Simulation summary

formula  symmetry  system  measured  method  remark  result
GaAg2PdY4  R-3m  In_Ga center, on 1 of 4 sublattice sites  -  r²SCAN  -  energy of substitution 0.11 eV
AlMoNbC  P63mc  -  -  r2SCAN+SOC  -  density of states N(E) averaged over approximately E_F ± 0.4 eV 0.433 states/eV per atom
In2Cu3Pd4(001)  C2/m  15.9 Å thick film  -  r²SCAN  -  surface energy γ 1.48 J m⁻²
Cd4ZnS5  I-4  -  -  LDA  -  theoretical widest band gap in the vicinity of the Fermi level 0.950 eV; theoretical HOMO-LUMO energy gap ΔE_HL 0.950 eV
ordered Na0.75Li0.25BC  P-6m2  -  -  PET-OMAD-S (machine-learned potential)  -  cell volume per atom 9.1 Å³ per atom
Y2CoPdC  P4/mmm  Cd substituting for Pd, 1 in 6  -  MACE-MPA-0 (machine-learned potential)  -  energy of substitution 1.10 eV
Ga2Zn2Pt2Mg(11-20)  R-3m  4.3 Å thick film  -  r²SCAN  -  avg. NN distance r_NN 2.536 angstrom; vertical distance between the film's topmost and bottommost nuclei 2.889 angstrom; minimum atomic pair distance r_min 2.492 angstrom
Bi2S2Se(010)  Immm  13.8 Å thick film  -  MACE-MPA-0+D3(BJ) (machine-learned potential)  -  surface energy γ 0.34 J m⁻²
HfO2  Pca21  Sc_Hf center, on 1 of 8 sublattice sites  -  GGA-PBEsol  -  net spin magnetization integrated over the cell 0.969 Bohr magnetons; highest spin magnetic moment among all atomic sites 0.190 Bohr magnetons
Ga3ZnAg4La2  P-4m2  neutral Ga_Ag center (site 1 of 3), 30-atom supercell  -  GGA-PBEsol  -  density of states N(E) averaged over approximately E_F ± 0.4 eV 0.597 states/eV per atom
CrSb3S8  R-3m  -  -  LDA  -  density of states N(E) averaged over approximately E_F ± 0.4 eV 0.303 states/eV per atom; spin polarization around the Fermi energy -10.18 %; highest spin magnetic moment among all atomic sites 1.946 Bohr magnetons
NiMoAs  P-62m  -  -  N12  doubtful: it includes the strain energy of another functional's geometry  formation enthalpy -0.44 eV atom⁻¹
Ti2Te3  R-3  neutral V_Ti center (8-fold site), 30-atom simulation cell, Te-rich chemical potentials  -  r2SCAN+SOC  doubtful: it includes the strain energy of another functional's geometry  E_f -0.97 eV
monoclinic WP2  -  -  a = 8.49, b = 3.162, c = 7.456 Å (alpha, monoclinic OsGe2-type, single crystal, single-crystal X-ray diffraction, on the paper's own axes)  r²SCAN  -  lattice parameter a 8.482 angstrom; lattice constant b 3.190 angstrom; lattice parameter c 7.475 angstrom
In5Cu(100)  I4/mcm  10.4 Å thick film  -  r2SCAN+SOC  -  workfunction 4.11 eV
cubic perovskite VKF3  -  neutral v_V center, 40-atom supercell, referenced to the pure elements  -  TM  not the ground state; doubtful: it includes the strain energy of another functional's geometry  E_f -0.52 eV
AlNaP2S6  Fdd2  neutral Al_Na center, 40-atom supercell, referenced to the pure elements  -  GGA-PBEsol  -  E_f 2.90 eV
Al5AsTe2Se2  Immm  -  -  PET-OMAD-S (machine-learned potential)  -  cell volume per atom 21.1 Å³ per atom
Co3Nb  Pmmn  -  -  OFR2  -  density of states N(E) averaged over approximately E_F ± 0.2 eV 1.002 states/eV per atom; spin polarization around the Fermi energy -35.61 %; highest spin magnetic moment among all atomic sites 0.789 Bohr magnetons
ordered W1.5Mo1.5Pt  P4mm  Ti_W center (next to 2 Mo, 4 Pt and 6 W), on 1 of 12 sublattice sites  -  r²SCAN  -  density of states N(E) averaged over approximately E_F ± 0.4 eV 0.803 states/eV per atom
Ni6Fe(10-11)  R-3  4.1 Å thick film  -  GGA-PBEsol  doubtful  spin polarization around the Fermi energy -79.02 %
Ga4YSr(100)  I-4m2  8.4 Å thick film  -  mBEEF  -  workfunction 3.76 eV
Ga6RhY2  P-3  neutral Rh_Y center, 27-atom supercell, referenced to the pure elements  -  GGA-PBEsol  -  E_f 1.97 eV
Zn4Ni2Y  -  (100)-oriented film, ~10 Å thick, indexed on the ordered crystal's axes  -  LDA  -  workfunction 4.31 eV
InAuPd4  C2/m  -  -  LDA  -  density of states N(E) averaged over approximately E_F ± 0.2 eV 0.499 states/eV per atom
Ga4V2Ca(101)  I4/mmm  4.0 Å thick film  -  r²SCAN  -  surface energy γ 1.47 J m⁻²
Al4CuIr5(110)  P4/mmm  4.2 Å thick film  -  LDA  -  density of states N(E) averaged over approximately E_F ± 0.2 eV 0.881 states/eV per atom
ScTeSe(010)  Cmcm  7.2 Å thick film  -  GGA-PBEsol  -  surface energy γ 0.69 J m⁻²
perovskite AlTi3C  -  Sc_Ti center, on 1 of 24 sublattice sites  -  GGA-PBEsol  -  energy of substitution 0.28 eV
TiPd3  I4/mmm  Au substituting for Pd (site 2 of 2), 1 in 24  -  r²SCAN  -  lattice parameter a 3.897 angstrom; lattice parameter c 7.851 angstrom; mean distance between the dopant and its 12 nearest neighbours 2.787 angstrom; relative change in volume per atom 0.461 %
AuAg2K3As2  C2/m  -  -  PBEsol+D3  -  electron effective mass 0.17 m0
gamma-CuTi-type AgTi  -  Mg_Ti center, on 1 of 16 sublattice sites  -  mBEEF  doubtful: it includes the strain energy of another functional's geometry  energy of substitution 0.65 eV